DFT results

C6Cl2N4S2 (P21/c) was studied in r2SCAN+D3(BJ)-ATM, where its V/N equals 15.4 Å^3/atom. Experiment gives C6Cl2N4S2 (P21/c) a volume of 15.53 Å³/atom (293 K, diffraction).

NaP3O4Br2 (Amm2) was studied in DFT-r2SCAN, where its V/N equals 14.8 Å^3/atom.

Within EAM (force field), trigonal Al₃CoNi (P3m1) is found to have a V/N of 15.6 Å^3/atom.

tetragonal Mg₂SnSiAs₄ (I-4) (-1% biaxial strain in the (100) plane) was studied in DFT-PBEsol, where its V/N equals 25.2 Å^3/atom.